Computed values

Compound & Space group & Case & measured & Theory & Remark & Bulk resistivity at room temperature [μΩ-cm] \\
\hline
LaRuNi & Imma & - & - & DFT (r2SCAN) & - & 33.4 \\
In3NAsSb & P3m1 & +0.5% uniaxial strain along [1-100] & - & DFT (r2SCAN) & doubtful & 106.4 \\
CaZnGe & P6$_3$/mmc & - & - & DFT (PBEsol) & doubtful & 67.7 \\
Ca$_2$PtP & Amm2 & - & - & DFT (r2SCAN) & - & 88.3 \\
MgSc$_2$ZrO & P4/mmm & - & - & DFT (r2SCAN) & - & 34.2 \\
Ag$_3$Sn & I4/mmm & - & Ag3Sn (Cu3Ti type (oP8), Pmmn): resistivity = 12.5 μΩ cm & DFT (r2SCAN) & - & 10.1 \\
W2IrCo & P4/mmm & - & - & DFT (r2SCAN) & - & 10.6 \\
orthorhombic OsB$_2$ & Pmmn & under 6 GPa pressure & OsB2 (orthorhombic, Pmmn) at ambient pressure: resistivity = 36 μΩ cm (ceramic, 300 K, four-probe ac resistivity) & DFT (PBEsol) & - & 23.6 \\